At the an optimally tuned hybrid with spin-orbit coupling level, orthorhombic indium vanadate shows a computed band gap of 5.33 eV. In the lab, BiCuOS (P4/nmm) shows a band gap of 1.1 eV (tetragonal ZrCuSiAs type, powder, 300 K, UV-Vis diffuse reflectance). At the DFT (r2SCAN) level, tetragonal bismuth copper oxysulfide (space group #129) shows a computed band gap of 0.76 eV.